{"formula": "Li3Ni2O2F3", "sg": "I4/mmm, #139", "xc": "PBE+U", "a [angstrom]": 2.932, "unit-cell edge length c [angstrom]": 20.68}
{"formula": "Cd3F2Br4", "sg": "I4/mmm, #139", "case": "(001) plane strained biaxially by +1.6%", "xc": "GGA-PBEsol", "a [angstrom]": 8.047, "unit-cell edge length c [angstrom]": 8.444, "volumetric mass density [g/cc]": 4.220, "mean nearest-neighbour distance [angstrom]": 2.410, "shortest F–X distance (X in the first shell) [angstrom]": 2.111, "maximum first-shell F–neighbour separation r_max [angstrom]": 2.111}
{"formula": "Fe2Co3Ni3", "sg": "Pmmm, #47", "xc": "GGA-PBEsol", "a [angstrom]": 3.475, "cell parameter along the b axis [angstrom]": 3.510, "unit-cell edge length c [angstrom]": 6.927, "volumetric mass density [g/cc]": 9.131, "mean nearest-neighbour distance [angstrom]": 2.448, "shortest Fe–X distance (X in the first shell) [angstrom]": 2.447}
{"formula": "KNaNiF4", "sg": "I4mm, #107", "xc": "GGA-PBEsol", "a [angstrom]": 3.961, "unit-cell edge length c [angstrom]": 12.34, "volumetric mass density [g/cc]": 3.374, "mean nearest-neighbour distance [angstrom]": 2.105}
{"formula": "Ti2VS4Se2", "sg": "P3m1, #156", "case": "(0001) plane strained biaxially by -3%", "xc": "PBE+D3(BJ)", "a [angstrom]": 3.247, "unit-cell edge length c [angstrom]": 17.34, "volumetric mass density [g/cc]": 4.540, "mean nearest-neighbour distance [angstrom]": 2.398, "shortest V–X distance (X in the first shell) [angstrom]": 2.355, "maximum first-shell V–neighbour separation r_max [angstrom]": 2.358}
{"formula": "Ba2FeTaO6", "sg": "P4/mmm, #123", "case": "(001) plane strained biaxially by -2%", "xc": "GGA-PBE", "remark": "not the ground state", "a [angstrom]": 3.957, "unit-cell edge length c [angstrom]": 8.705, "volumetric mass density [g/cc]": 7.400, "mean nearest-neighbour distance [angstrom]": 2.147, "shortest Ta–X distance (X in the first shell) [angstrom]": 1.979, "maximum first-shell Ta–neighbour separation r_max [angstrom]": 1.996}
{"formula": "neighborite (NaMgF3)", "xc": "r²SCAN", "a [angstrom]": 5.483, "cell parameter along the b axis [angstrom]": 7.622, "unit-cell edge length c [angstrom]": 5.319, "volumetric mass density [g/cc]": 3.116, "mean nearest-neighbour distance [angstrom]": 2.039, "shortest distance between magnesium and a neighbouring atom [angstrom]": 1.979, "lab value": "a = 5.481, b = 7.634, c = 5.329 Å (25 K, diffraction, on the paper's own axes), density = 3.06 g/cm³ (neighborite, calculated from lattice constants, X-ray cell)"}
{"formula": "WTiO4", "sg": "Cmmm, #65", "xc": "GGA-PBEsol", "a [angstrom]": 6.630, "cell parameter along the b axis [angstrom]": 6.858, "unit-cell edge length c [angstrom]": 2.841, "volumetric mass density [g/cc]": 7.601, "mean nearest-neighbour distance [angstrom]": 1.971}
{"formula": "CoNiAl2", "sg": "P4/mmm, #123", "case": "(001) plane strained biaxially by +2%", "xc": "GGA-PBEsol", "a [angstrom]": 2.884, "unit-cell edge length c [angstrom]": 5.592, "volumetric mass density [g/cc]": 6.128, "mean nearest-neighbour distance [angstrom]": 2.466, "shortest Ni–X distance (X in the first shell) [angstrom]": 2.485, "maximum first-shell Ni–neighbour separation r_max [angstrom]": 2.485}
{"formula": "TaSiC2", "sg": "P3m1, #156", "xc": "GGA-PBEsol", "a [angstrom]": 3.193, "unit-cell edge length c [angstrom]": 16.48, "volumetric mass density [g/cc]": 7.978, "mean nearest-neighbour distance [angstrom]": 1.959, "shortest C–X distance (X in the first shell) [angstrom]": 1.899, "maximum first-shell C–neighbour separation r_max [angstrom]": 2.142}
{"formula": "cubic antiperovskite Ba3NAs", "case": "uniaxial strain ε = -0.5% along [111]", "xc": "r²SCAN", "a [angstrom]": 5.408, "volumetric mass density [g/cc]": 5.258, "mean nearest-neighbour distance [angstrom]": 2.927, "shortest As–X distance (X in the first shell) [angstrom]": 3.816, "maximum first-shell As–neighbour separation r_max [angstrom]": 3.832, "mean transverse normal strain [%]": 0.130}
{"formula": "TaMo3N4", "sg": "P-3m1, #164", "xc": "GGA-PBE", "a [angstrom]": 2.873, "unit-cell edge length c [angstrom]": 11.52, "volumetric mass density [g/cc]": 10.58, "mean nearest-neighbour distance [angstrom]": 2.176}
{"formula": "hexagonal WSi2", "sg": "P6222", "case": "-1% biaxial strain in the (11-20) plane", "xc": "r²SCAN", "a [angstrom]": 4.553, "unit-cell edge length c [angstrom]": 6.547, "volumetric mass density [g/cc]": 10.10, "mean nearest-neighbour distance [angstrom]": 2.541, "shortest W–X distance (X in the first shell) [angstrom]": 2.552, "maximum first-shell W–neighbour separation r_max [angstrom]": 2.676, "lab value": "unstrained WSi2 (CrSi2 type (C40), P6222): density = 10.12 g/cm³ (X-ray density); unstrained WSi2 (CrSi2 type, hexagonal, P6222): a = 4.614, c = 6.414 Å (300 K)"}
{"formula": "KScHf2O6", "sg": "Pmm2, #25", "xc": "GGA-PBE", "a [angstrom]": 4.064, "cell parameter along the b axis [angstrom]": 8.268, "unit-cell edge length c [angstrom]": 4.178, "volumetric mass density [g/cc]": 6.351, "mean nearest-neighbour distance [angstrom]": 2.106}
{"formula": "ferroelectric orthorhombic ZrO2", "case": "(001) plane strained biaxially by -2%", "xc": "GGA-PBEsol", "a [angstrom]": 5.153, "cell parameter along the b axis [angstrom]": 4.953, "unit-cell edge length c [angstrom]": 5.145, "volumetric mass density [g/cc]": 6.232, "mean nearest-neighbour distance [angstrom]": 2.052, "shortest Zr–X distance (X in the first shell) [angstrom]": 2.019, "lab value": "ZrO2 (Pca21): a = 5.26, b = 5.068, c = 5.077 Å (diffraction, on the paper's own axes); unstrained ZrO2 (phase not stated): density = 5.89 g/cm³"}
{"formula": "ScGa2AlO6", "sg": "R3, #146", "case": "uniaxial strain ε = -2.4% along [0001]", "xc": "GGA-PBEsol", "a [angstrom]": 5.069, "unit-cell edge length c [angstrom]": 13.09, "volumetric mass density [g/cc]": 5.256, "mean nearest-neighbour distance [angstrom]": 1.920, "shortest Sc–X distance (X in the first shell) [angstrom]": 2.022, "maximum first-shell Sc–neighbour separation r_max [angstrom]": 2.191}
{"formula": "Ta2Nb3C5", "sg": "Immm", "case": "+1.5% uniaxial strain along [100]", "xc": "r²SCAN", "a [angstrom]": 3.209, "cell parameter along the b axis [angstrom]": 4.474, "unit-cell edge length c [angstrom]": 15.74, "volumetric mass density [g/cc]": 10.30, "mean nearest-neighbour distance [angstrom]": 2.235, "shortest Ta–X distance (X in the first shell) [angstrom]": 2.231}
{"formula": "1T-TiSe2", "sg": "P-3m1, #164", "case": "under 0.5 GPa pressure", "xc": "PBE+D3(BJ)", "a [angstrom]": 3.472, "unit-cell edge length c [angstrom]": 5.823, "volumetric mass density [g/cc]": 5.622, "mean nearest-neighbour distance [angstrom]": 2.537, "shortest Ti–X distance (X in the first shell) [angstrom]": 2.537, "maximum first-shell Ti–neighbour separation r_max [angstrom]": 2.537, "lab value": "TiSe2 (CdI2 type, P-3m1) at ambient pressure: a = 3.54 Å; TiSe2 (hexagonal, P-3m1) at ambient pressure: density = 5.26 g/cm³"}
{"formula": "Au2In6Sn", "sg": "P-3m1, #164", "case": "P-3m1-ordered, unlike-pair fraction 33%", "xc": "r²SCAN", "a [angstrom]": 4.715, "unit-cell edge length c [angstrom]": 12.11, "volumetric mass density [g/cc]": 8.559, "mean nearest-neighbour distance [angstrom]": 2.867}
{"formula": "AuAgGa2", "sg": "Fm-3m, #225", "case": "under 12 GPa pressure", "xc": "GGA-PBE", "a [angstrom]": 6.357, "volumetric mass density [g/cc]": 11.49, "mean nearest-neighbour distance [angstrom]": 2.752, "shortest Ag–X distance (X in the first shell) [angstrom]": 2.752, "maximum first-shell Ag–neighbour separation r_max [angstrom]": 2.752, "ΔV/V0 [%]": -11.43}
{"formula": "SnGeSe4", "sg": "P2/m, #10", "xc": "PBE+D3(BJ)", "a [angstrom]": 5.915, "cell parameter along the b axis [angstrom]": 3.723, "unit-cell edge length c [angstrom]": 6.467, "volumetric mass density [g/cc]": 5.915, "mean nearest-neighbour distance [angstrom]": 2.620, "interaxial angle β in the conventional cell [degrees]": 90.04}
{"formula": "VCl3", "sg": "R-3, #148", "case": "under 4 GPa pressure", "xc": "PBE+D3(BJ)", "a [angstrom]": 5.741, "unit-cell edge length c [angstrom]": 16.23, "volumetric mass density [g/cc]": 3.382, "mean nearest-neighbour distance [angstrom]": 2.340, "shortest V–X distance (X in the first shell) [angstrom]": 2.340, "maximum first-shell V–neighbour separation r_max [angstrom]": 2.342, "lab value": "VCl3 (R-3) at ambient pressure: a = 6.01, c = 17.34 Å (single crystal), density = 2.87 g/cm³ (X-ray density)"}
{"formula": "Cd3Hg2Se5", "sg": "I-4m2, #119", "xc": "GGA-PBEsol", "a [angstrom]": 4.337, "unit-cell edge length c [angstrom]": 30.37, "volumetric mass density [g/cc]": 6.588, "mean nearest-neighbour distance [angstrom]": 2.643, "shortest Se–X distance (X in the first shell) [angstrom]": 2.639, "maximum first-shell Se–neighbour separation r_max [angstrom]": 2.659}
{"formula": "Ba2HfZrP4", "sg": "P4mm, #99", "case": "(001) plane strained biaxially by +1%", "xc": "GGA-PBEsol", "a [angstrom]": 4.910, "unit-cell edge length c [angstrom]": 9.272, "volumetric mass density [g/cc]": 4.964, "mean nearest-neighbour distance [angstrom]": 2.623, "shortest Zr–X distance (X in the first shell) [angstrom]": 2.401, "maximum first-shell Zr–neighbour separation r_max [angstrom]": 2.579}
{"formula": "B2 TiRu", "sg": "Pm-3m", "xc": "GGA-PBEsol", "a [angstrom]": 3.045, "volumetric mass density [g/cc]": 8.764, "mean nearest-neighbour distance [angstrom]": 2.637, "lab value": "a = 3.067 Å (diffraction)"}
{"formula": "Be8Mn4Pd", "sg": "I4/mmm, #139", "xc": "GGA-PBE", "a [angstrom]": 7.606, "unit-cell edge length c [angstrom]": 4.562}
{"formula": "BiTaO4", "sg": "Cmmm, #65", "xc": "GGA-PBEsol", "a [angstrom]": 7.199, "cell parameter along the b axis [angstrom]": 7.303, "unit-cell edge length c [angstrom]": 3.218, "volumetric mass density [g/cc]": 8.910, "mean nearest-neighbour distance [angstrom]": 2.040, "shortest distance between bismuth and a neighbouring atom [angstrom]": 2.308, "lab value": "BiTaO4 (phase not stated): density = 9.149 g/cm³ (from XRD lattice parameters)"}
{"formula": "WMo3S2Se6", "sg": "Cm", "case": "-1.5% biaxial strain in the (100) plane", "xc": "r2SCAN+D3(BJ)", "a [angstrom]": 26.55, "cell parameter along the b axis [angstrom]": 3.217, "unit-cell edge length c [angstrom]": 5.570, "volumetric mass density [g/cc]": 7.196, "mean nearest-neighbour distance [angstrom]": 2.454, "shortest S–X distance (X in the first shell) [angstrom]": 2.391}
{"formula": "W2Sn2S5Te3", "sg": "P3m1, #156", "case": "(0001) plane strained biaxially by -1%", "xc": "r2SCAN+D3(BJ)", "a [angstrom]": 3.339, "unit-cell edge length c [angstrom]": 27.86, "volumetric mass density [g/cc]": 7.088, "mean nearest-neighbour distance [angstrom]": 2.690, "shortest Te–X distance (X in the first shell) [angstrom]": 2.707, "maximum first-shell Te–neighbour separation r_max [angstrom]": 3.806}
{"formula": "Ga4As3P", "sg": "P-43m, #215", "xc": "GGA-PBEsol", "a [angstrom]": 5.605, "volumetric mass density [g/cc]": 5.041, "mean nearest-neighbour distance [angstrom]": 2.405}
{"formula": "TaW2MoN4", "sg": "P-3m1, #164", "case": "(0001) plane strained biaxially by -0.8%", "xc": "r²SCAN", "a [angstrom]": 2.836, "unit-cell edge length c [angstrom]": 11.64, "volumetric mass density [g/cc]": 14.35, "mean nearest-neighbour distance [angstrom]": 2.182, "shortest N–X distance (X in the first shell) [angstrom]": 2.168, "maximum first-shell N–neighbour separation r_max [angstrom]": 2.210}
{"formula": "Mo5Ni", "sg": "Cmmm, #65", "case": "under 7.5 GPa pressure", "xc": "GGA-PBEsol", "a [angstrom]": 3.167, "cell parameter along the b axis [angstrom]": 12.65, "unit-cell edge length c [angstrom]": 4.254, "volumetric mass density [g/cc]": 10.49, "mean nearest-neighbour distance [angstrom]": 2.599}